Within GGA-PBEsol, lithium thiogallate (space group R3m, #160) is found to have a volume of 20.0 Å³/atom. In the lab, LiGaS2 (Pna21) shows a volume of 20.01 Å³/atom (diffraction).

ordered Mg<sub>0.5</sub>Zn<sub>0.5</sub>O (space group Pmn2<sub>1</sub>, #31) was studied in GGA-PBEsol, where its volume equals 11.9 Å³/atom.

Within GGA-PBEsol, MoZrN<sub>2</sub> (space group P-6m2, #187) is found to have a volume of 10.7 Å³/atom.

K2BaSnO4 (space group P-1, No. 2) was studied in GGA-PBEsol, where its volume equals 17.3 Å³/atom.

Within PET-MAD-S 1.6 (machine-learned potential), V<sub>3</sub>NbTa<sub>2</sub>N<sub>6</sub> (space group P31m, #157) is found to have a volume of 11.8 Å³/atom.

Within GGA-PBEsol, CuLuNI (space group P3m1, #156) is found to have a volume of 19.5 Å³/atom.

quartz (silica) (space group P3<sub>2</sub>21, #154) was studied in GGA-PBEsol, where its volume equals 12.9 Å³/atom. As measured, it has a volume of 12.62 Å³/atom (diffraction).

Within PET-OMat-S (machine-learned potential), In<sub>6</sub>Cd<sub>6</sub>ZnMg<sub>3</sub> (space group P1, #1) is found to have a volume of 23.8 Å³/atom.

BiSb<sub>5</sub>Se<sub>2</sub>Te<sub>7</sub> (space group Cm, #8) was studied in r2SCAN+D3(BJ), where its volume equals 32.0 Å³/atom.

orthorhombic Ca<sub>3</sub>NAs was studied in GGA-PBEsol, where its volume equals 20.9 Å³/atom. When Ca3NAs (Pnma) is measured, the volume is 21.54 Å³/atom (diffraction).

Within GGA-PBEsol, selenium (space group Pm-3m, #221) is found to have a volume of 21.7 Å³/atom. When Se (P21/c) is measured, the volume is 28.47 Å³/atom (173 K, diffraction).

Within PBE+D3(BJ), PtSnSe<sub>4</sub> (space group C2/m, #12) is found to have a volume of 22.8 Å³/atom.

Within DFT-LDA, β-diniobium nitride is found to have a volume of 13.0 Å³/atom.

Within CHGNet 0.3.0 (machine-learned potential), rutile VO2 (space group P42/mnm) (remark: doubtful: it relaxed to a cell whose proportions differ from the given one's by over 8%) is found to have a volume of 10.3 Å³/atom. Measurements on it find a volume of 9.77 Å³/atom (diffraction).

Within GGA-PBEsol, Sn<sub>2</sub>SiGeO<sub>8</sub> (space group P1, #1) is found to have a volume of 14.5 Å³/atom.

Within TPSS, zinc-blende SiGe (space group F-43m) is found to have a volume of 21.9 Å³/atom.